{"formula": "GeSb2Te4", "case": "nanosheet, in the SnSb2Te4 lattice", "xc": "GLLB-SC", "theoretical electronic band gap [eV]": 1.17}
{"formula": "tetragonal Ge2PdSrZn", "sg": "I-4m2", "case": "+3% strain along [100], no Poisson relaxation", "xc": "PET-OMat-S (machine-learned potential)", "strain energy E_s [meV/atom]": 5.721, "uniaxial stress (+ tensile, − compressive) [GPa]": 2.995}
{"formula": "orthorhombic Al3As2GaP2", "sg": "Fmm2", "xc": "PBEsol", "lowest zone-center optical phonon frequency (negative if imaginary) [cm⁻¹]": 98.67}
{"formula": "O3-CrKS2", "xc": "MACE-MPA-0 (machine-learned potential)", "bulk elastic modulus [GPa]": 64}
{"formula": "hexagonal MgNa2Sn", "sg": "P6_3/mmc", "case": "ε_[0001] = +2%, uniaxial", "xc": "WC", "atomic volume [Å^3/atom]": 28.1, "expt.": "unstrained MgNa2Sn (P63/mmc): volume = 27.85 Å³/atom (293 K, diffraction)"}
{"formula": "trigonal AlGa2In3P6", "sg": "P31m", "case": "under biaxial strain of +1% in the (0001) plane", "xc": "HSE06@PBE", "theoretical electronic band gap [eV]": 1.66}
{"formula": "Ta4SeTe", "case": "sheet, +2.25% uniaxial strain in its plane, at right angles to a shortest lattice vector", "xc": "PBEsol", "remark": "doubtful", "E_vac − E_F [eV]": 3.93}
{"formula": "NbW2Mo3S6Se6", "sg": "P-62m", "case": "-1.5% uniaxial strain along [0001]", "xc": "GFN1-xTB (tight binding)", "theoretical electronic band gap [eV]": 0.00}
{"formula": "monoclinic CCrNTi", "sg": "Cm", "xc": "HSE06", "maximum spin magnetic moment on a single atom [μ_B]": 2.536}
{"formula": "cubic BrIPb", "sg": "F-43m", "case": "pressurized to 4 GPa", "xc": "PET-OMAD-S+D3(BJ) (machine-learned potential)", "remark": "without LO-TO splitting", "top zone-centre optical mode [cm⁻¹]": 121}
{"formula": "trigonal CdS2Zn", "sg": "P3m1", "xc": "PBE", "atomic volume [Å^3/atom]": 22.9}
{"formula": "SSe3W2", "case": "nanosheet, biaxially strained in plane by +2%", "xc": "PW91", "remark": "doubtful", "E_vac − E_VBM [eV]": 5.40}
{"formula": "4H-Ge", "sg": "P6_3/mmc", "case": "under biaxial strain of -1.5% in the (0001) plane", "xc": "PBE", "remark": "without LO-TO splitting", "top zone-centre optical mode [cm⁻¹]": 289, "expt.": "unstrained Ge (diamond, Fd-3m): highest zone-centre phonon = 300.7 cm⁻¹ (single crystal, 298 K, Raman scattering)"}
{"formula": "trigonal ReSSe", "sg": "P-3m1", "xc": "rev-vdW-DF2", "atomic volume [Å^3/atom]": 18.6}
{"formula": "pyrochlore Bi2O7Sn2", "sg": "Fd-3m", "case": "under biaxial strain of +3% in the (001) plane", "xc": "PBEsol", "atomic volume [Å^3/atom]": 14.1}
{"formula": "orthorhombic HfO8Si3", "sg": "C222", "xc": "r²SCAN", "formation energy [eV atom⁻¹]": -2.89}